Formula, Symmetry, Case, Method, Remark, Result, measured
wurtz-stannite Cu₂CdSiS₄, -, uniaxial strain ∥ [010]: -0.75%, SevenNet-0 (machine-learned potential), -, volume 19.5 Å^3/atom, unstrained Cu2CdSiS4 (Pmn21): volume 19.24 Å³/atom (diffraction)
Mg2CdZnO4, I-42m, -, r2SCAN, -, formation energy from the elements -2.11 eV per atom, -
monoclinic In₅PAs₂Sb₂, C2/m, applied [001]–[010] shear of +4.5%, PET-MAD-S 1.6 (machine-learned potential), -, total energy per atom referenced to zero strain 5.075 meV atom⁻¹; stress in shear 1.424 GPa, -
NbMoSeTe3, P3m1, +3% biaxial strain in the (0001) plane, r²SCAN+rVV10, -, lattice strain Δd/d_0 of the (0001) planes -1.570 %, -
LaSnSbS6, P312, -, PBEsol, -, calculated minimum direct energy gap 0.869 eV, -
rhombohedral Ca₂GaAl, R3m, -, rVV10, -, DOS within ~0.2 eV of E_F 0.634 states/eV per atom; mean magnitude of the group velocity on the Fermi surface 3.783 10⁵ m/s, -
Mg4GeSe5, I4/m, -, PBEsol, -, static relative permittivity 50.1, -
tetragonal CaPdAl₆, P4/mmm, -2.4% (001) biaxial strain, LAK, -, volume 19.1 Å^3/atom, -
orthorhombic CdBe₃S₃Se, Pmm2, uniaxial strain ∥ [100]: +1.5%, TASK, -, calculated minimum direct energy gap 3.953 eV, -
tetragonal In₂AlP₂As, I4̄m2, keeping the Ga₂AlP₂As lattice, r2SCAN, -, mean NN distance 2.364 angstrom; mean distance d_avg of the 4 nearest atoms from the In site 2.455 angstrom, -
rhombohedral NaIrSe₂, R3̄m, -, PBEsol, -, m_e* 0.26 m₀, -
trigonal VMo₂S₅Se, P3m1, -, rVV10, -, K_0 54 GPa, -
orthorhombic Au₅Tl, Cmmm, -, r2SCAN, -, frequency of the lowest Γ-point optical mode (negative values denote imaginary frequencies) 20.10 1/cm, -
trigonal TiSiC₂, P3m1, under 12 GPa pressure, DSH, -, calculated energy gap 1.87 eV, -
monoclinic Ir₂Bi₂SeS, P2₁, -, vdW-DF3-opt1, -, formation energy from the elements -0.29 eV per atom, -
monoclinic AlInP₂, Cm, -, r2SCAN, -, polycrystalline P-wave velocity 6.029 km/s; transverse wave speed c_T in a polycrystalline solid 3.351 km/s; θ_D from the mean sound velocity 391.0 K, -
orthorhombic ZrTi₂O, Cmmm, -, PBEsol+DMFT, -, max. long-lived d moment (PM state) 0.101 μ_B; largest unscreened (instantaneous) d-shell local moment 1.595 μ_B; quasiparticle mass enhancement 1.144, -
trigonal Hf₂O, P3̄m1, -, N12, -, DOS within ~0.2 eV of E_F 0.250 states/eV per atom; mean magnitude of the group velocity on the Fermi surface 6.348 10⁵ m/s, -
cristobalite-type boron arsenate, -, +2.4% (110) biaxial strain, GW (G0W0 from r²SCAN), -, calculated energy gap 7.93 eV, -
Mg2Cd2HgTe5, R3m, -2.4% biaxial strain in the (0001) plane, r2SCAN, -, volume 33.7 Å^3/atom, -
BaFeO3, Pm-3m, "-2.25% biaxial strain in the (001) plane, other dimensions held", PET-OMat-S (machine-learned potential), -, total energy per atom referenced to zero strain 12.42 meV atom⁻¹; mean biaxial stress (tension positive) -7.108 GPa, -
monoclinic aluminum orthoniobate, -, -, PBEsol, -, calculated energy gap 3.57 eV, -
InGa3O6, R-3, -, PBEsol, without LO-TO splitting, highest optical phonon frequency at Γ 654 1/cm, -
orthorhombic YIn₂AlN₄, Cmmm, -, PBEsol, -, K_0 189 GPa, -
hexagonal AlNiP, P6₃/mmc, keeping the MgNiP lattice, BLYP, -, total magnetic moment per atom 0.00 μ_B/atom, -
tetragonal RhNi₂Ag₃, P4/mmm, -, MACE-MPA-0 (machine-learned potential), -, K_0 120 GPa, -
rhombohedral Ba₄N₂HBr, R3̄m, "+1.5% equibiaxial strain in (0001), other strain components zero", r2SCAN, -, calculated minimum direct energy gap 1.438 eV, -
rhombohedral CdIn₂SiO₆, R3̄, -, M06, -, calculated energy gap 3.28 eV, -
cubic WRu₂Zn, Fm3̄m, under 7.5 GPa pressure, r2SCAN, -, length of lattice vector a 6.026 angstrom; density 13.70 g/cm3; mean NN distance 2.610 angstrom; shortest W–neighbor distance in the first coordination shell 2.610 angstrom; longest W–X distance (X = first-shell neighbor) 2.610 angstrom; relative volume change -2.495 %, -
monoclinic Ag₂HgGeSSe₃, Cm, "+1% equibiaxial strain in (001), other strain components zero", HSE12s, -, calculated minimum direct energy gap 0.808 eV, -
ilmenite magnesium titanium trioxide, -, uniaxial strain ∥ [11̄00]: -1.2%, r²SCAN+D3(BJ), -, average high-frequency dielectric constant 4.379; polarization-averaged long-wavelength refractive index 2.093, "unstrained MgTiO3 (geikielite (hexagonal), R-3): refractive index 2.19 (mean index)"
cubic magnesium fluosilicate, Fm3̄m, -, r²SCAN+D4, -, frequency of the lowest Γ-point optical mode (negative values denote imaginary frequencies) -62.33 1/cm; average high-frequency dielectric constant 1.812; polarization-averaged long-wavelength refractive index 1.346; birefringence (n_e − n_o) 0.000, -